DFT results

Ta3Ru [P4/mmm], (001) in-plane biaxial strain of -1.5% by optPBE-vdW → volume per atom 16.9 Å³ per atom
ordered CdS0.5Te0.5 [I-42d] by CHGNet 0.3.0 (machine-learned potential) → volume per atom 31.0 Å³ per atom
Ag8Ge [I4/mmm] by PET-OMAD-S (machine-learned potential) → volume per atom 16.7 Å³ per atom
Nd2AlNO3 [I4mm] by MACE-MPA-0 (machine-learned potential) → volume per atom 12.4 Å³ per atom; vs observed: volume 12.28 Å³/atom (diffraction)
delta-potassium hexafluoroaluminate, (001) in-plane biaxial strain of +1% by hybrid DFT (HSE06) → volume per atom 16.3 Å³ per atom
cubic RbNiF3 [Pm-3m] by SevenNet-0 (machine-learned potential) → volume per atom 14.2 Å³ per atom; vs observed: RbNiF3 (P63/mmc): volume 14.09 Å³/atom (diffraction)
MgCdBe2Te4 [P3m1] by DFT-PBEsol → volume per atom 27.6 Å³ per atom
Ca2BiTaO6 [C2/m] by MACE-MPA-0+D3(BJ) (machine-learned potential) → volume per atom 14.1 Å³ per atom
LaIn3 [Pm-3m] by WC → volume per atom 26.3 Å³ per atom
Cs2LiInCl6 [Fm-3m] by DFT (LDA) → volume per atom 25.0 Å³ per atom; vs observed: Cs2LiInCl6 (R-3m): volume 28.02 Å³/atom (diffraction)
ordered Hg0.25Zn0.75Se [P-4m2] by BLYP → volume per atom 26.0 Å³ per atom
BaPbTa2O6 [P4/mmm] by DFT-PBEsol → volume per atom 13.4 Å³ per atom
W6CoPtNi4 [Amm2] by hybrid DFT (HSE06) → volume per atom 13.3 Å³ per atom
Sc2PSe [Pmmn], (001) in-plane biaxial strain of +1.5% by PET-OMat-S (machine-learned potential) → volume per atom 20.1 Å³ per atom
Hf2Nb2C3 [C2/m] by DFT-PBEsol → volume per atom 13.2 Å³ per atom
Nb3Cr5 [Cmmm] by PET-OMat-S (machine-learned potential) → volume per atom 14.1 Å³ per atom